Computed values

With PET-OMat-S+D3(BJ) (machine-learned potential), we obtain for magnesium thioindate (MgIn2S4) (R-3m) (remark: without LO-TO splitting) a highest-frequency Γ mode without LO–TO splitting of 396 cm-1.
Calculations on AlGaS2Te (Pmm2) with SCAN0 yield a calculated minimum vertical band gap of 4.199 eV.
Calculations on GaSnBi2 (Fm-3m) with SevenNet-l3i5 (machine-learned potential) yield an average volume per atom of 28.0 Å³/atom.
With DFT-r2SCAN, we obtain for ScBr2I (P63/mmc) an average volume per atom of 32.8 Å³/atom.
Calculations on GaB4P5 (R3m) with GFN1-xTB (tight binding) yield an average volume per atom of 13.9 Å³/atom.
With DFT-r2SCAN, we obtain for triclinic cupric tungstate (P-1) (at 3 GPa) a cell parameter a of 4.622 angstrom, a lattice constant b of 4.877 angstrom, a c-axis lattice parameter of 5.791 angstrom, a theoretical density of 7.975 g/cc, an average nearest-neighbor distance of 1.852 angstrom and a d_min(O–first shell) of 1.787 angstrom. In the lab, CuWO4 (P-1) at ambient pressure shows a density of 7.5 g/cm³ (298 K). In the lab, CuWO4 (triclinic cuproscheelite, P-1) shows a = 4.709, b = 5.845, c = 4.884 Å (powder x-ray diffraction, on the paper's own axes).
With optB88-vdW, we obtain for KTaSe2 (P63/mmc) a bulk modulus of 64 GPa.
Calculations on Mo2W2PdPt7 (Pmm2) (-1.5% biaxial strain in the (001) plane) with DFT-r2SCAN yield a density of states within about 0.4 eV of the Fermi energy of 0.528 states/eV per atom, an energy relative to the unstrained structure of 13.12 meV/atom and an average in-plane stress (tensile positive) of -9.393 GPa.
With PET-MAD-S 1.6 (machine-learned potential), we obtain for NaCaYF6 (P3) an E_form of -4.13 eV atom⁻¹.
With Stillinger-Weber (force field), we obtain for ordered ZnS0.5Se0.25Te0.25 (P3m1) (+1% uniaxial strain along [0001]) an energy relative to the unstrained structure of 0.709 meV/atom and a uniaxial stress (tension positive) of 0.987 GPa.
With SevenNet-0 (machine-learned potential), we obtain for IrCo3Si8 (Cmmm) (remark: without LO-TO splitting) a highest-frequency Γ mode without LO–TO splitting of 381 cm-1.
With DFT (LDA), we obtain for Ti3Rh2Cu2Al (Pmm2) (+2.4% biaxial strain in the (001) plane, other dimensions held) a density of states within about 0.2 eV of the Fermi energy of 0.955 states/eV per atom.
Calculations on hexagonal diamond elemental silicon (P63/mmc) (-3.6% biaxial strain in the (11-20) plane) with HSEsol yield a calculated VBM–CBM gap of 0.00 eV. In the lab, unstrained Si (4-layer polytype, P63/mmc) shows a band gap of 1.2 eV (optical transmission).
With r2SCAN+D3(BJ), we obtain for ordered WVS2.5Te1.5 (Pm) (-1.5% biaxial strain in the (100) plane) a cell parameter a of 5.731 angstrom, a lattice constant b of 3.238 angstrom, a c-axis lattice parameter of 13.08 angstrom, a theoretical density of 6.936 g/cc, an average nearest-neighbor distance of 2.438 angstrom and a d_min(V–first shell) of 2.303 angstrom.
With HISS, we obtain for NiPt (P2/m) a magnetic moment per atom of 0.70 μB/atom. As measured, NiPt (disordered, Fm-3m) has a saturation moment per atom of 0.25 μB (disordered, vibrating sample magnetometer).
Calculations on FeAl (Pm-3m) (+3% shear strain between [001] and [110]) with DFT-PBEsol yield a calculated VBM–CBM gap of 0.00 eV. Experiment gives unstrained FeAl (Pm-3m) a band gap of 0 eV (metallic, no gap).
Calculations on ZnPtAg3 (Cm) with PET-MAD-S 1.6 (machine-learned potential) yield a wavenumber of the lowest-lying optical phonon at the Brillouin zone centre (negative if imaginary) of 66.79 cm-1.
With r2SCAN+D3(BJ), we obtain for InSeF (C2/m) a direction-averaged hole mass mh (harmonic mean) of 0.690 m₀, a VRH shear modulus G of 11.90 GPa, an isotropic Young's modulus in the Voigt–Reuss–Hill (VRH) scheme of 31.55 GPa and a Poisson's ratio from the Hill-averaged bulk and shear moduli of 0.325.
With DFT-r2SCAN, we obtain for GaSbSe3 (Cc) (remark: doubtful: it includes the strain energy of another functional's geometry) an E_form of -0.42 eV atom⁻¹.
Calculations on Zr2Pt2GaBi (I-42d) with DFT-HSE06 yield an E_form of -1.08 eV atom⁻¹.
Calculations on Ni2AgSn6 (C2/m) (+1.5% biaxial strain in the (001) plane) with DFT-PBEsol yield a density of states within about 0.2 eV of the Fermi energy of 0.447 states/eV per atom, an energy relative to the unstrained structure of 1.905 meV/atom and an average in-plane stress (tensile positive) of 0.923 GPa.
Calculations on C23H6F10O2S2 (P-1) with rVV10 (remark: doubtful) yield an electron effective mass m* of 7.14 m₀.
Calculations on Ca4Cu2S5O (C2/m) with DFT-HSE06 (remark: doubtful) yield a calculated minimum vertical band gap of 0.804 eV.
Calculations on BaYLiSSe2 (Cmcm) with DFT-r2SCAN yield a theoretical density of 4.609 g/cc, an average nearest-neighbor distance of 2.643 angstrom, a cell parameter a of 4.217 angstrom, a lattice constant b of 13.89 angstrom, a c-axis lattice parameter of 10.41 angstrom and an Y-site bond length averaged over the 6 nearest neighbours of 2.836 angstrom.